How well do first-principles methods describe Mn2Au (I4/mmm)?

Resistivity at 300 K: experiment: 16 μΩ cm (tetragonal I4/mmm, single crystal, in the basal plane, 300 K, four-point resistivity) | calculated: DFT-PBEsol 17 μΩ cm
Band gap: experiment: 0 eV (tetragonal I4/mmm, metallic, no gap) | calculated: OFR2 0.00 eV; DFT-r2SCAN 0.00 eV; DFT-PBE 0.00 eV
Volume: experiment: 15.76 Å³/atom (diffraction) | calculated: DFT-PBE 15.13 Å³/atom; OFR2 14.67 Å³/atom; DFT-r2SCAN 15.61 Å³/atom